DFT results

* anatase TiO2 (space group I41/amd), +3% biaxial strain in the (100) plane, other dimensions held: GFN1-xTB (tight binding) (remark: doubtful) electron effective mass 1.19 m_e; vs experimental value: unstrained TiO2 (anatase, I41/amd): electron mass 1 m_e (single crystal)
* FeSi-type AlPt: LDA ΔE_f -1.06 eV atom⁻¹; vs experimental value: formation enthalpy -47.95 kcal/mol, or -1.04 eV/atom (298 K)
* ordered Cd0.8Hg0.2S0.4Te0.6 (space group Cm, monoclinic), biaxially strained by -1% in the (100) plane: MACE-MPA-0 (machine-learned potential) cell volume per atom 32.0 Å3/atom
* ruthenium nickel silicide RuNiSi2 (space group P2_1, monoclinic): MACE-MPA-0+D3(BJ) (machine-learned potential) ΔE_f -0.68 eV atom⁻¹
* ordered Ge1.5Si1.5N4 (space group Pm, monoclinic), biaxially strained by -1.6% in the (001) plane: r2SCAN distance from Ge to its farthest first-shell neighbor 1.848 Å, strain perpendicular to the (001) plane 1.202 %
* O8PbSiSn2 (space group C2, monoclinic): HSE06@PBE calculated min. direct gap 2.404 eV
* cubic perovskite O3SnSr: MACE-MPA-0 (machine-learned potential) energy difference ΔE with respect to the Imma phase 40.55 meV/atom
* SiO2 (space group P3121), +3.6% biaxial strain in the (0001) plane: rigid-ion Morse (force field) cell volume per atom 13.5 Å3/atom; vs experimental value: unstrained SiO2 (P3221): volume 12.57 Å³/atom (diffraction)